Simulation summary

orthorhombic LaCuAl$_3$ (Fmm2, No. 42) by PBEsol → mean density of states in a window of roughly ±0.4 eV centred on E$_F$ 0.310 states/eV per atom, ω$_{max}$(Γ) of the simulation cell 341.4 1/cm
AlB2-type titanium diboride, -1.5% uniaxial deformation along [11$\bar{2}$0] by MS1 → volume 8.5 Å3/atom [experiment: unstrained TiB2 (P6/mmm): volume = 8.59 Å³/atom (diffraction)]
rhombohedral K$_2$TlPBr$_6$ (R$\bar{3}$, No. 148) by PBEsol → calculated direct band gap 1.194 eV
trigonal Mg$_5$ZnS$_2$Te$_4$ (P3m1, No. 156), (0001) in-plane biaxial strain of -1.2% by HSE06 → volume 28.6 Å3/atom
tetragonal B$_2$NP (I$\bar{4}$2d, No. 122), (001) in-plane biaxial strain of -3.6% by LDA → calculated E$_{gap}$ 1.89 eV
V3Te4 (P63/m) by PET-MAD-S 1.6 (machine-learned potential) → polycrystalline shear modulus in the Voigt-Reuss-Hill approximation 30.76 GPa, E$_{Hill}$ 76.92 GPa, stiffness matrix element C11 73.88 GPa, stiffness matrix element C12 31.35 GPa, stiffness matrix element C13 38.75 GPa, stiffness matrix element C33 106.4 GPa
trigonal KRhO$_2$ (P$\bar{3}$m1, No. 164) by r2SCAN+D3(BJ)-ATM → m$_e$* 1.07 m0
chalcopyrite lithium indium telluride by PBEsol+D3(BJ) → calculated E$_{gap}$ 1.59 eV [experiment: band gap = 1.46 eV (chalcopyrite)]
orthorhombic TiSi$_4$C$_5$ (Imm2, No. 44) by r²SCAN (remark: without LO-TO splitting) → ω$_{max}$(Γ) 865 1/cm
rhombohedral CaAu$_2$Al (R$\bar{3}$m, No. 166) by PET-OMAD-S (machine-learned potential) → stiffness matrix element C44 21.53 GPa, isotropic Poisson ratio (VRH) 0.310, longitudinal wave velocity of the polycrystalline aggregate 3.163 km s⁻¹, shear sound speed (polycrystalline) 1.659 km s⁻¹, Debye temperature (elastic) 200.6 K
orthorhombic La$_3$Cd$_2$Sn$_2$ (Immm, No. 71) by HSE06 → calculated E$_{gap}$ 0.00 eV
tetragonal RuAl (ruthenium aluminide) (P4mm, No. 99), lattice fixed to that of AgAl by mBEEF (remark: doubtful: a control may not isolate what it is meant to, or may not be quite as described) → mean density of states in a window of roughly ±0.2 eV centred on E$_F$ 0.746 states/eV per atom
tetragonal ordered Sc$_{0.5}$Al$_{0.5}$N (P$\bar{4}$m2, No. 115), (110) in-plane biaxial strain of -1% by HSE06 → calculated direct band gap 4.175 eV
ZrGeO4 (Cmmm) by r²SCAN → calculated E$_{gap}$ 1.95 eV
NiAuCd2 (R3m) by PET-OMat-S (machine-learned potential) → lowest zone-center optical phonon frequency (negative if imaginary) 51.53 1/cm
cubic LiNbPtCd (F$\bar{4}$3m, No. 216) by LDA → lowest zone-center optical phonon frequency (negative if imaginary) 175.8 1/cm
monoclinic Pb$_2$SnCdSe$_4$ (Pm, No. 6) by r²SCAN → m$_e$* 0.44 m0
tetragonal ordered Cs$_{0.5}$K$_{0.5}$NaTe (P4mm, No. 99) by PET-OMAD-S+D3(BJ) (machine-learned potential) → volume 34.3 Å3/atom
tetragonal ordered MgS$_{0.5}$Se$_{0.5}$ (P$\bar{4}$m2, No. 115), +2.4% uniaxial deformation along [001] by HSE06 → calculated direct band gap 3.796 eV
tetragonal LaTi$_2$Ge$_4$ (I4/mmm, No. 139) by SOGGA → mean density of states in a window of roughly ±0.2 eV centred on E$_F$ 0.452 states/eV per atom
cubic TaRuCoMg (F$\bar{4}$3m, No. 216), lattice fixed to that of TaRuCoZn by r2SCAN+rVV10 → mean density of states in a window of roughly ±0.2 eV centred on E$_F$ 0.127 states/eV per atom, highest spin moment of any atom 0.017 μB
orthorhombic Sr$_2$Ni$_3$AuZn$_4$ (Amm2, No. 38) by PBEsol → bulk elastic modulus 82 GPa
orthorhombic V$_2$MoTi (Immm, No. 71) by PET-OMat-S (machine-learned potential) → volume 14.8 Å3/atom
orthorhombic K$_3$H$_2$F (Immm, No. 71), under 1.5 GPa by PBEsol → calculated direct band gap 3.926 eV
trigonal Cd$_2$ZnSe$_3$ (P3m1, No. 156) by Stillinger-Weber (force field) (remark: without LO-TO splitting) → ω$_{max}$(Γ) 313 1/cm
orthorhombic CaMgAl (Imma, No. 74) by optB88-vdW → volume 24.1 Å3/atom
monoclinic CdZn2STeSe (C2) by r²SCAN → static dielectric constant ε$_0$ 10.1
trigonal HfPtSe$_3$Te (P3m1, No. 156), (0001) in-plane biaxial strain of +1.5% by HSEsol → calculated direct band gap 1.051 eV
monoclinic Ta$_2$WO$_8$ (Cm, No. 8), (001) in-plane biaxial strain of +1.5% by r²SCAN → volume 14.1 Å3/atom
monoclinic ordered ZnGa$_{0.5}$Al$_{0.5}$ (C2/m, No. 12), under 12 GPa by r²SCAN (remark: without LO-TO splitting) → ω$_{max}$(Γ) 322 1/cm
monoclinic MgCdZnSeS$_2$ (C2, No. 5) by LDA → calculated E$_{gap}$ 1.43 eV
monoclinic ordered Mg$_{1.5}$Zn$_{0.5}$SnO$_3$ (Pm, No. 6) by rVV10 → shear sound speed (polycrystalline) 2.981 km s⁻¹, Debye temperature (elastic) 418.7 K